Task: estimate the HSE06 result for SrRhO6At in P312.
Answer: formation enthalpy -1.19 eV/atom

Q: What does BEEF-vdW give for tetragonal Hf3NbCN2 in I4mm, No. 107 (remark: doubtful: it includes the strain energy of another functional's geometry)?
A: The formation enthalpy is -1.12 eV/atom.

Task: estimate the r2SCAN+D4 result for rhombohedral B7N5P2 in R3m, No. 160.
Answer: formation enthalpy -0.64 eV/atom

Task: estimate the OFR2 result for Mo2Cr3C2 in C2/m.
Answer: formation enthalpy -0.10 eV/atom

Q: What does LDA give for hexagonal calcium palladium antimonide Ca6PdSb2 in P-62m, No. 189 (remark: doubtful: it includes the strain energy of another functional's geometry)?
A: The formation enthalpy is -0.77 eV/atom.

Q: What does r2SCAN give for triclinic ZrTa3Si4C8 in P1, No. 1?
A: The formation enthalpy is -0.10 eV/atom.

Task: estimate the r2SCAN result for tetragonal tungsten oxide WO3 in P4/nmm, No. 129.
Answer: formation enthalpy -2.30 eV/atom
In experiments on WO3 (monoclinic, P21/c), the formation enthalpy is -842.7 kJ/mol (298 K).

Q: What does LDA give for orthorhombic potassium lithium arsenide KLi2As in Pmmn, No. 59?
A: The formation enthalpy is -0.64 eV/atom.

Q: What does PBEsol give for monoclinic vanadium niobium oxide VNbO4 in C2/m, No. 12?
A: The formation enthalpy is -2.56 eV/atom.

Q: What does PET-OMAD-S (machine-learned potential) give for ThCr2Si2-type BaRu2As2 in I4/mmm, No. 139?
A: The formation enthalpy is -0.66 eV/atom.

Task: estimate the PBEsol result for monoclinic MgCdZn2Se2S2 in Cm, No. 8.
Answer: formation enthalpy -0.82 eV/atom

Q: What does r2SCAN+SOC give for orthorhombic La2Pd2SiGe3 in Amm2, No. 38 (remark: doubtful: it includes the strain energy of another functional's geometry)?
A: The formation enthalpy is -0.88 eV/atom.

Q: What does MACE-MPA-0 (machine-learned potential) give for tetragonal yttrium cobalt ruthenium germanide YCoRuGe2 in I-4m2, No. 119?
A: The formation enthalpy is -0.63 eV/atom.

Task: estimate the optPBE-vdW result for monoclinic hafnium niobium vanadium nitride Hf2NbVN4 in Cm, No. 8 (remark: doubtful: it includes the strain energy of another functional's geometry).
Answer: formation enthalpy -1.52 eV/atom

Task: estimate the TM result for MgZr2N in R3m (remark: doubtful: it includes the strain energy of another functional's geometry).
Answer: formation enthalpy -0.94 eV/atom

Q: What does r2SCAN+rVV10 give for tetragonal scandium rhodium silicide ScRh2Si2 in I4/mmm, No. 139 (remark: doubtful: it includes the strain energy of another functional's geometry)?
A: The formation enthalpy is -1.09 eV/atom.

Task: estimate the SCAN result for GeSi5 in R32 (remark: doubtful: it includes the strain energy of another functional's geometry).
Answer: formation enthalpy 0.02 eV/atom

Task: estimate the LDA result for orthorhombic SrH2F4 in Fddd, No. 70 (remark: doubtful: it includes the strain energy of another functional's geometry).
Answer: formation enthalpy -2.88 eV/atom

Task: estimate the r2SCAN result for monoclinic zirconium molybdenum tungsten silicide Zr4Mo3WSi4 in C2/m, No. 12.
Answer: formation enthalpy -0.66 eV/atom

Q: What does PET-OMat-S (machine-learned potential) give for orthorhombic intermetallic Ta6MnFeIr8 in Immm, No. 71?
A: The formation enthalpy is -0.55 eV/atom.

Q: What does r2SCAN-L give for Heusler YCu2In in Fm-3m (remark: doubtful: it includes the strain energy of another functional's geometry)?
A: The formation enthalpy is -0.34 eV/atom.

Task: estimate the PBEsol result for orthorhombic hafnium iron cobalt nitride Hf6Fe2CoN6 in Fmmm, No. 69.
Answer: formation enthalpy -1.58 eV/atom

Task: estimate the PBEsol result for Mg2C3 in C2/m.
Answer: formation enthalpy 0.20 eV/atom
When Mg2C3 (Pnnm) is measured, the formation enthalpy is 79.5 kJ/mol, or 0.1648 eV/atom (quoted from the NIST-JANAF tables).

Task: estimate the HSE06 result for Ti4Ni3Ag5Al4 in P-43m.
Answer: formation enthalpy -0.22 eV/atom